DFT results

Q: What does HSE06 give for the (110) surface of beta-HgS [F-43m] (18.7 Å film)?
A: The calculated minimum direct band gap is 0.984 eV.
In experiments on HgS (F-43m), the optical gap is 0.54 eV (film, absorption edge from transmission and reflection).

Q: What does AM05 give for a (010) slab of AlTaO4 (aluminium tantalate) [Pbcn] (16.9 Å film)?
A: The IP is 6.9 eV.

Q: What does PET-OMat-S (machine-learned potential) give for ZrLuSb(100) surface [I4/mmm] (8.5 Å film)?
A: The surface energy γ is 1.2 J m-2.

Q: What does PBE give for a neutral vacancy on the Hf sublattice (site 1 of 2) in Zr2Hf3N5 [R-3m] (30-atom cell, from the pure elements) (remark: doubtful)?
A: The defect formation energy is 2.4 eV.

Q: What does PBEsol give for Sb-site Ga in half-Heusler CoNbSb (1 in 8)?
A: The substitution energy is -1.2 eV.

Task: estimate the GFN1-xTB (tight binding) result for As substituting for C (site 3 of 5) in TaSi4C5 [R3m] (1 in 20).
Answer: density of states within about 0.4 eV of the Fermi energy 0.255 states/eV per atom

Task: estimate the PBE+D3(BJ) result for a (0001) film of CO2 (about 8 Å thick).
Answer: EA 3.4 eV

Q: What does PBE+D3(BJ) give for Bi substituting for Te in Sn2S2SeTe [P3m1] (under -2% of biaxial strain in the (0001) plane (on the ordered crystal's own axes), 1 in 4)?
A: The density of states within about 0.4 eV of the Fermi energy is 0.296 states/eV per atom.

Task: estimate the PBEsol result for a neutral vacancy on the O sublattice (next to 2 Hf) in ZrHf3O8 [I-42m] (24-atom cell, from the pure elements) (remark: doubtful).
Answer: defect formation energy 6.3 eV

Q: What does PBE give for the (010) surface of In2Sb2SeTe5 [Cm] (4.3 Å film)?
A: The EA is 3.7 eV.

Task: estimate the rSCAN result for a neutral vacancy on the S sublattice in Ga2Cu2SSe3 [C2] (32-atom cell, from the pure elements) (remark: doubtful: it includes the strain energy of another functional's geometry).
Answer: defect formation energy 3.1 eV

Task: estimate the PBE result for a (111) slab of In (indium) [Im-3m] (9.9 Å film) (remark: doubtful).
Answer: surface energy γ 0.3 J m-2
As measured, In (I4/mmm) has a mean surface energy of 0.674 J/m² (high temperature, near melting point).